Computed values

When α′-NaV2O5 is calculated with PBE+D3, the ion-clamped dielectric constant is 7.47. As measured, it has an electronic permittivity of 7.7 (single crystal, along b, 300 K, oscillator fit to infrared reflectivity).